Calculated properties

rhombohedral Li3Al4AsS6 (R3, #146), temperature: 300 by Boltzmann equation in r2SCAN => average lattice thermal conductivity at 300 K from the Boltzmann transport equation with r2SCAN 19.28 W/mK, κ_lat along the lowest-conductivity axis (T = 300 K, r²SCAN) 19.1 W/mK, κL anisotropy (max/min) at 300 K from the r²SCAN phonon BTE 1.02, average frequency-normalised phonon linewidth at 300 K (Boltzmann transport, r2SCAN) 0.74 %, relative coherence contribution to the lattice thermal conductivity at 300 K (BTE, r2SCAN) 0.73 %
monoclinic Se11S (P2, #3), temperature: 300 by Boltzmann equation in r2SCAN+rVV10 => average lattice thermal conductivity at 300 K from the Boltzmann transport equation with r2SCAN 1.50 W/mK, 300 K lattice thermal conductivity (LTC) in the lowest-κ direction from r2SCAN Boltzmann transport calculations 0.64 W/mK, κL anisotropy (max/min) at 300 K from the r²SCAN phonon BTE 4.96, average frequency-normalised phonon linewidth at 300 K (Boltzmann transport, r2SCAN) 3.10 %, relative coherence contribution to the lattice thermal conductivity at 300 K (BTE, r2SCAN) 12.00 %
TcIrSi3 (Pbcn), temperature: 300 by Boltzmann equation in r2SCAN => average lattice thermal conductivity at 300 K from the Boltzmann transport equation with r2SCAN 3.96 W/mK, 300 K lattice thermal conductivity (LTC) in the lowest-κ direction from r2SCAN Boltzmann transport calculations 3.15 W/mK, κL anisotropy (max/min) at 300 K from the r²SCAN phonon BTE 1.48, average frequency-normalised phonon linewidth at 300 K (Boltzmann transport, r2SCAN) 1.70 %, relative coherence contribution to the lattice thermal conductivity at 300 K (BTE, r2SCAN) 11.00 %
GaSiSe (P-3m1), temperature: 300 by Boltzmann equation in r2SCAN+D4 => average lattice thermal conductivity at 300 K from the Boltzmann transport equation with r2SCAN 27.99 W/mK, 300 K lattice thermal conductivity (LTC) in the lowest-κ direction from r2SCAN Boltzmann transport calculations 1.75 W/mK, κL,max/κL,min (r2SCAN+vdW, 300 K) 23.4, r2SCAN+vdW average phonon linewidth-to-frequency ratio at 300 K 0.6 %, relative coherence contribution to the lattice thermal conductivity at 300 K (BTE, r2SCAN) 0.18 %
rhombohedral Li6SrBi2Te (R3m, #160), temperature: 300 by Boltzmann equation in r2SCAN+rVV10 (remark: relaxed again to a volume 10% larger than its try's) => average lattice thermal conductivity at 300 K from the Boltzmann transport equation with r2SCAN 1.61 W/mK, 300 K lattice thermal conductivity (LTC) in the lowest-κ direction from r2SCAN Boltzmann transport calculations 1.26 W/mK, κL anisotropy (max/min) at 300 K from the r²SCAN phonon BTE 1.42, average frequency-normalised phonon linewidth at 300 K (Boltzmann transport, r2SCAN) 5.28 %, relative coherence contribution to the lattice thermal conductivity at 300 K (BTE, r2SCAN) 12.42 %
cubic Lu2Sc2C3 (I2_13, #199), temperature: 300 by Boltzmann equation in r2SCAN => average lattice thermal conductivity at 300 K from the Boltzmann transport equation with r2SCAN 5.30 W/mK, 300 K lattice thermal conductivity (LTC) in the lowest-κ direction from r2SCAN Boltzmann transport calculations 5.30 W/mK, κL anisotropy (max/min) at 300 K from the r²SCAN phonon BTE 1.00, average frequency-normalised phonon linewidth at 300 K (Boltzmann transport, r2SCAN) 1.59 %, relative coherence contribution to the lattice thermal conductivity at 300 K (BTE, r2SCAN) 6.59 %
BaWO4-II, temperature: 300 by Boltzmann equation in r2SCAN => average lattice thermal conductivity at 300 K from the Boltzmann transport equation with r2SCAN 1.12 W/mK, 300 K lattice thermal conductivity (LTC) in the lowest-κ direction from r2SCAN Boltzmann transport calculations 0.70 W/mK, κL anisotropy (max/min) at 300 K from the r²SCAN phonon BTE 2.05, mode-averaged phonon linewidth normalized by frequency at 300 K with the r2SCAN meta-GGA 2.8 %, off-diagonal share of κ_lat at 300 K with the r2SCAN meta-GGA 33 %; vs lab value: BaWO4 (I41/a): thermal conductivity 3 W/(m K) (single crystal, 298 K)
tetragonal ZnAl2SiN4 (I-4, #82), temperature: 300, grain: 20 by Boltzmann equation in r2SCAN => average lattice thermal conductivity at 300 K from the Boltzmann transport equation with r2SCAN 70.68 W/mK, 300 K lattice thermal conductivity (LTC) in the lowest-κ direction from r2SCAN Boltzmann transport calculations 69.59 W/mK, κL anisotropy (max/min) at 300 K from the r²SCAN phonon BTE 1.05, average frequency-normalised phonon linewidth at 300 K (Boltzmann transport, r2SCAN) 0.34 %, relative coherence contribution to the lattice thermal conductivity at 300 K (BTE, r2SCAN) 0.19 %, isotropically averaged lattice contribution to the thermal conductivity for a crystallite size of 20 nm at 300 K (DFT, r2SCAN) 10.8 W/mK
hexagonal ordered Mg0.25Zn0.75O (P6_3mc, #186), temperature: 300 by Boltzmann equation in r2SCAN => average lattice thermal conductivity at 300 K from the Boltzmann transport equation with r2SCAN 29.46 W/mK, κ_lat along the lowest-conductivity axis (T = 300 K, r²SCAN) 28.0 W/mK, κL anisotropy (max/min) at 300 K from the r²SCAN phonon BTE 1.16, average frequency-normalised phonon linewidth at 300 K (Boltzmann transport, r2SCAN) 1.01 %, relative coherence contribution to the lattice thermal conductivity at 300 K (BTE, r2SCAN) 2.04 %
cubic Lu4C3 (I-43d, #220), temperature: 300 by Boltzmann equation in r2SCAN+rVV10 => average lattice thermal conductivity at 300 K from the Boltzmann transport equation with r2SCAN 6.31 W/mK, 300 K lattice thermal conductivity (LTC) in the lowest-κ direction from r2SCAN Boltzmann transport calculations 6.31 W/mK, κL anisotropy (max/min) at 300 K from the r²SCAN phonon BTE 1.00, average frequency-normalised phonon linewidth at 300 K (Boltzmann transport, r2SCAN) 1.22 %, relative coherence contribution to the lattice thermal conductivity at 300 K (BTE, r2SCAN) 7.25 %
monoclinic Rb3AsTe3 (C2/c, #15), temperature: 300 by Boltzmann equation in r2SCAN+rVV10 => average lattice thermal conductivity at 300 K from the Boltzmann transport equation with r2SCAN 0.29 W/mK, 300 K lattice thermal conductivity (LTC) in the lowest-κ direction from r2SCAN Boltzmann transport calculations 0.25 W/mK, κL anisotropy (max/min) at 300 K from the r²SCAN phonon BTE 1.39, r2SCAN+vdW average phonon linewidth-to-frequency ratio at 300 K 5.7 %, proportion of κ_lat due to interband phonon tunnelling at 300 K (r2SCAN with vdW interactions) 45 %
tetragonal BeAl2SiN4 (I-4, #82), temperature: 300, grain: 20 by Boltzmann equation in r2SCAN => average lattice thermal conductivity at 300 K from the Boltzmann transport equation with r2SCAN 131.11 W/mK, 300 K lattice thermal conductivity (LTC) in the lowest-κ direction from r2SCAN Boltzmann transport calculations 123.21 W/mK, κL anisotropy (max/min) at 300 K from the r²SCAN phonon BTE 1.10, average frequency-normalised phonon linewidth at 300 K (Boltzmann transport, r2SCAN) 0.20 %, relative coherence contribution to the lattice thermal conductivity at 300 K (BTE, r2SCAN) 0.00 %, isotropically averaged lattice contribution to the thermal conductivity for a crystallite size of 20 nm at 300 K (DFT, r2SCAN) 20.4 W/mK
hexagonal LiBeP (P6_3mc, #186), temperature: 300, grain: 20 by Boltzmann equation in r2SCAN+rVV10 => average lattice thermal conductivity at 300 K from the Boltzmann transport equation with r2SCAN 12.07 W/mK, 300 K lattice thermal conductivity (LTC) in the lowest-κ direction from r2SCAN Boltzmann transport calculations 11.81 W/mK, κL anisotropy (max/min) at 300 K from the r²SCAN phonon BTE 1.03, average frequency-normalised phonon linewidth at 300 K (Boltzmann transport, r2SCAN) 1.46 %, relative coherence contribution to the lattice thermal conductivity at 300 K (BTE, r2SCAN) 2.29 %, r²SCAN+rVV10 κl,avg at T = 300 K and grain size d = 20 nm 6.1 W/mK
monoclinic Ga4Ge3O12 (C2/m, #12), temperature: 300 by Boltzmann equation in r2SCAN => average lattice thermal conductivity at 300 K from the Boltzmann transport equation with r2SCAN 16.11 W/mK, κ_lat along the lowest-conductivity axis (T = 300 K, r²SCAN) 9.90 W/mK, κL anisotropy (max/min) at 300 K from the r²SCAN phonon BTE 2.60, average frequency-normalised phonon linewidth at 300 K (Boltzmann transport, r2SCAN) 1.20 %, relative coherence contribution to the lattice thermal conductivity at 300 K (BTE, r2SCAN) 3.08 %
wurtzite-derived ZnSiN2, temperature: 300, grain: 20 by Boltzmann equation in r2SCAN => average lattice thermal conductivity at 300 K from the Boltzmann transport equation with r2SCAN 55.46 W/mK, 300 K lattice thermal conductivity (LTC) in the lowest-κ direction from r2SCAN Boltzmann transport calculations 51.22 W/mK, κL anisotropy (max/min) at 300 K from the r²SCAN phonon BTE 1.17, average frequency-normalised phonon linewidth at 300 K (Boltzmann transport, r2SCAN) 0.80 %, relative coherence contribution to the lattice thermal conductivity at 300 K (BTE, r2SCAN) 0.00 %, r2SCAN κph at 300 K for a crystallite size of 20 nm 4.80 W/mK
orthorhombic KBa2AlTe4 (Pnma, #62), temperature: 300 by Boltzmann equation in r2SCAN+rVV10 => average lattice thermal conductivity at 300 K from the Boltzmann transport equation with r2SCAN 0.36 W/mK, 300 K lattice thermal conductivity (LTC) in the lowest-κ direction from r2SCAN Boltzmann transport calculations 0.33 W/mK, κL anisotropy (max/min) at 300 K from the r²SCAN phonon BTE 1.19, r2SCAN+vdW average phonon linewidth-to-frequency ratio at 300 K 4.6 %, proportion of κ_lat due to interband phonon tunnelling at 300 K (r2SCAN with vdW interactions) 44 %
monoclinic Cu3SnP7 (P2_1/m, #11), temperature: 300 by Boltzmann equation in r2SCAN => average lattice thermal conductivity at 300 K from the Boltzmann transport equation with r2SCAN 2.97 W/mK, 300 K lattice thermal conductivity (LTC) in the lowest-κ direction from r2SCAN Boltzmann transport calculations 2.43 W/mK, κL anisotropy (max/min) at 300 K from the r²SCAN phonon BTE 1.49, average frequency-normalised phonon linewidth at 300 K (Boltzmann transport, r2SCAN) 1.42 %, relative coherence contribution to the lattice thermal conductivity at 300 K (BTE, r2SCAN) 5.32 %
NaRhGeO4 (P21/m), temperature: 300 by Boltzmann equation in r2SCAN => average lattice thermal conductivity at 300 K from the Boltzmann transport equation with r2SCAN 12.15 W/mK, κ_lat along the lowest-conductivity axis (T = 300 K, r²SCAN) 2.66 W/mK, κL,max/κL,min (r2SCAN, 300 K) 6.8, mode-averaged phonon linewidth normalized by frequency at 300 K with the r2SCAN meta-GGA 1.5 %, relative coherence contribution to the lattice thermal conductivity at 300 K (BTE, r2SCAN) 3.39 %
tetragonal Tl2GaGe2Si2BO12 (I-4, #82), temperature: 300 by Boltzmann equation in r2SCAN => average lattice thermal conductivity at 300 K from the Boltzmann transport equation with r2SCAN 0.87 W/mK, 300 K lattice thermal conductivity (LTC) in the lowest-κ direction from r2SCAN Boltzmann transport calculations 0.84 W/mK, κL anisotropy (max/min) at 300 K from the r²SCAN phonon BTE 1.10, mode-averaged phonon linewidth normalized by frequency at 300 K with the r2SCAN meta-GGA 4.9 %, off-diagonal share of κ_lat at 300 K with the r2SCAN meta-GGA 75 %
tetragonal LiCu2TaTe4 (P-42m, #111), temperature: 300 by Boltzmann equation in r2SCAN+rVV10 => average lattice thermal conductivity at 300 K from the Boltzmann transport equation with r2SCAN 5.11 W/mK, 300 K lattice thermal conductivity (LTC) in the lowest-κ direction from r2SCAN Boltzmann transport calculations 3.22 W/mK, κL anisotropy (max/min) at 300 K from the r²SCAN phonon BTE 1.88, average frequency-normalised phonon linewidth at 300 K (Boltzmann transport, r2SCAN) 1.74 %, relative coherence contribution to the lattice thermal conductivity at 300 K (BTE, r2SCAN) 0.78 %
orthorhombic Rb2Mn3Te4 (Ibam, #72), temperature: 300 by Boltzmann equation in r2SCAN+rVV10 (remark: without scattering by spins) => average lattice thermal conductivity at 300 K from the Boltzmann transport equation with r2SCAN 0.91 W/mK, 300 K lattice thermal conductivity (LTC) in the lowest-κ direction from r2SCAN Boltzmann transport calculations 0.68 W/mK, κL anisotropy (max/min) at 300 K from the r²SCAN phonon BTE 1.51
LiGaAs (P-3m1), temperature: 300 by Boltzmann equation in r2SCAN => average lattice thermal conductivity at 300 K from the Boltzmann transport equation with r2SCAN 8.39 W/mK, κ_lat along the lowest-conductivity axis (T = 300 K, r²SCAN) 8.23 W/mK, κL,max/κL,min (r2SCAN, 300 K) 1.1, mode-averaged phonon linewidth normalized by frequency at 300 K with the r2SCAN meta-GGA 1.9 %, relative coherence contribution to the lattice thermal conductivity at 300 K (BTE, r2SCAN) 1.60 %
anatase HfO2 (I41/amd), temperature: 300 by Boltzmann equation in r2SCAN => average lattice thermal conductivity at 300 K from the Boltzmann transport equation with r2SCAN 16.62 W/mK, 300 K lattice thermal conductivity (LTC) in the lowest-κ direction from r2SCAN Boltzmann transport calculations 9.79 W/mK, κL anisotropy (max/min) at 300 K from the r²SCAN phonon BTE 2.05, average frequency-normalised phonon linewidth at 300 K (Boltzmann transport, r2SCAN) 1.40 %, relative coherence contribution to the lattice thermal conductivity at 300 K (BTE, r2SCAN) 1.46 %; vs lab value: HfO2 (monoclinic, P21/c): thermal conductivity 1.14 W/(m K)
chalcopyrite MgSiN2, temperature: 300 by Boltzmann equation in r2SCAN+rVV10 => average lattice thermal conductivity at 300 K from the Boltzmann transport equation with r2SCAN 64.50 W/mK, smallest principal value of the lattice thermal conductivity tensor at 300 K from r²SCAN with van der Waals interactions 59.4 W/mK, κL anisotropy (max/min) at 300 K from the r²SCAN phonon BTE 1.13, average frequency-normalised phonon linewidth at 300 K (Boltzmann transport, r2SCAN) 0.36 %, relative coherence contribution to the lattice thermal conductivity at 300 K (BTE, r2SCAN) 0.53 %; vs lab value: MgSiN2 (Pna21): thermal conductivity 23 W/(m K) (polycrystal, 300 K)